Calculated properties

formula; space group; case; experiment; functional; remark; result
MnFe6Pd; P4/mmm; -; -; MACE-MPA-0 (machine-learned potential); -; V/N 12.4 A^3/atom
brookite TiO2; Pbca; +3% biaxial strain in the (100) plane, other dimensions held; unstrained TiO2 (rutile, P42/mnm): highest zone-centre phonon 826 cm⁻¹ (Raman); GFN1-xTB (tight binding); without LO-TO splitting; top zone-centre optical mode 683 cm-1
CaZn2P2; P-3m1; (0001) in-plane biaxial strain of +2%, no out-of-plane cell relaxation; -; PBEsol+D3(BJ); -; computed E_g^dir 0.821 eV
Hf5CN4; R-3m; -0.8% isotropic strain within the (0001) plane; -; DFT (PBE); -; "electronic density of states near the Fermi level (within about 0.2 eV) 0.283 states/eV per atom; strain-induced change in total energy 2.424 meV per atom; average of the two in-plane principal stresses (tension taken as positive) -4.011 GPa"
GeSi7; R3m; +1.6% isotropic strain within the (0001) plane; -; GFN1-xTB (tight binding); doubtful: the gap is so narrow that the bands may be inverted; directionally averaged hole effective mass (harmonic mean) 0.311 mₑ
SiGe3O8; Immm; at 3 GPa; -; DFT (PBEsol); -; computed E_g^dir 2.409 eV
TiVO4; P-421m; +2% uniaxial strain along [110]; -; revPBE; -; net spin moment 0.17 μB per atom
Sc3RuC4; Immm; -; a = 3.311, b = 4.489, c = 12.385 Å (293 K, diffraction, on the paper's own axes); DFT (PBEsol); -; "mass density 5.252 g/cm3; average nearest-neighbour interatomic distance 1.872 Å; cell parameter a 3.278 Å; b lattice parameter 4.466 Å; cell parameter along the c axis 12.26 Å; Ru-site bond length averaged over the 4 nearest neighbours 2.187 Å"
Mg2Zn3STe4; Cm; -; -; DFT (PBE); -; CBM effective mass 0.13 mₑ
GeTiN2; R-3m; -; -; SevenNet-l3i5 (machine-learned potential); -; V/N 11.4 A^3/atom
SnSiO4; P21; -; -; rigid-ion Morse (force field); doubtful: it relaxed to a cell whose proportions differ from the given one's by over 8%; V/N 14.5 A^3/atom
ZrMo2O8; -; sheet, strained +2% along both in-plane axes; -; LAK; -; ionization potential 9.13 eV
rock-salt GaP; Fm-3m; -; GaP (F-43m): volume 20.24 Å³/atom (diffraction); PW91; -; V/N 17.4 A^3/atom
NiCuAl; P3m1; -; -; MACE-MPA-0 (machine-learned potential); -; V/N 12.4 A^3/atom
MoPt; P-6m2; -; -; DFT (PBEsol); -; lowest optical phonon frequency at Γ (imaginary shown as negative) 151.2 cm-1
PtOTe; P3m1; -; -; DFT (PBE); doubtful; electronic density of states near the Fermi level (within about 0.2 eV) 0.094 states/eV per atom